Calculated properties

1. T-La2CuO4 (I4/mmm): GGA-PBE volume 13.7 Å³/atom [experimental value: La2CuO4 (Cmce): volume 13.58 Å³/atom (diffraction)]
2. CdPbAs2 (P-4m2), under 8 GPa: GGA-PBEsol volume 26.0 Å³/atom
3. PbCdS2 (P3m1): GGA-PBEsol volume 22.5 Å³/atom
4. Pb2Zr2N3F3 (Pmmm), under 15 GPa: r2SCAN+rVV10 volume 13.6 Å³/atom
5. CoNi2Si6 (Immm), -1% uniaxial strain parallel to [100]: GFN1-xTB (tight binding) volume 14.4 Å³/atom
6. MgZnSSe (P3m1), +2% isotropic strain within the (0001) plane: MACE-MPA-0 (machine-learned potential) volume 24.2 Å³/atom
7. BaAl2ZrO6 (P4/mmm): GGA-PBE volume 10.8 Å³/atom
8. FeSe (P6_3/mmc): DFT-LDA volume 14.7 Å³/atom [experimental value: volume 17.02 Å³/atom (diffraction)]
9. cubic PbZrO3: GGA-PBEsol volume 14.1 Å³/atom [experimental value: PbZrO3 (Pbam): volume 14.27 Å³/atom (100 K, diffraction)]
10. ZrGeSi2O8 (P2/m), +2% isotropic strain within the (100) plane: rigid-ion Morse (force field) volume 9.9 Å³/atom
11. Nb2W3 (Fmmm), -3% isotropic strain within the (001) plane: AM05 volume 15.8 Å³/atom
12. AuBiCl4 (C2/m): optB88-vdW volume 28.9 Å³/atom
13. Cd4AsPCl2 (Pm), Pm order with 46% unlike pairs: rev-vdW-DF2 volume 29.4 Å³/atom
14. ordered Ge0.75Si0.25 (C2/m): rev-vdW-DF2 volume 23.0 Å³/atom
15. InGaTe2 (P-6m2), -0.8% biaxial strain in the (0001) plane: PBEsol+D3 volume 31.7 Å³/atom
16. TiMoRe2 (Fm-3m): SCAN volume 14.8 Å³/atom
17. PtAg2H2 (Immm), +1.5% uniaxial strain along [010]: GGA-PBEsol volume 11.4 Å³/atom
18. HfW2Mo3N6 (P-3m1), under 8 GPa: PET-OMat-S (machine-learned potential) volume 10.1 Å³/atom
19. MoP (P-6m2): vdW-DF-cx volume 14.3 Å³/atom [experimental value: volume 14.35 Å³/atom (diffraction)]
20. alpha-Li3N: DFT-LDA volume 10.8 Å³/atom [experimental value: volume 11.36 Å³/atom (diffraction)]
21. LiF (Fm-3m): MACE-MPA-0 (machine-learned potential) volume 8.6 Å³/atom [experimental value: volume 8.17 Å³/atom (diffraction)]
22. Ti2Si3C5 (R3m), +1.6% uniaxial strain parallel to [1-100]: SevenNet-l3i5+D3(BJ) (machine-learned potential) volume 11.3 Å³/atom
23. PbGeSi4N8 (Pm): GFN1-xTB (tight binding) volume 12.7 Å³/atom
24. SnZnO2 (P4mm), under 6 GPa: r2SCAN+rVV10 volume 14.3 Å³/atom
25. NaCd4P3 (R-3m): PET-OMat-S (machine-learned potential) volume 23.5 Å³/atom
26. Be3MnAu3Hg (R3), +1.5% isotropic strain within the (0001) plane: GGA-PBEsol volume 14.2 Å³/atom
27. MgZn2O3 (P3m1), -2% uniaxial strain parallel to [1-100]: PET-OMAD-S+D3(BJ) (machine-learned potential) volume 11.6 Å³/atom
28. Au2In (Amm2), -1.5% isotropic strain within the (001) plane: GGA-PBE volume 20.1 Å³/atom
29. zinc-blende AlP (F-43m), +0.75% isotropic strain within the (001) plane: GGA-PBE volume 21.0 Å³/atom
30. RuNi2Si6 (P-3m1): GGA-PBE volume 14.1 Å³/atom
31. monoclinic TiO (C2/m), -3% biaxial strain in the (001) plane: GFN1-xTB (tight binding) (remark: doubtful: it relaxed to a cell whose proportions differ from the given one's by over 8%) volume 10.5 Å³/atom [experimental value: unstrained TiO (C2/m): volume 10.80 Å³/atom (diffraction)]
32. TaNbO5 (Pm), -1.2% isotropic strain within the (001) plane: PET-OMAD-S (machine-learned potential) volume 13.6 Å³/atom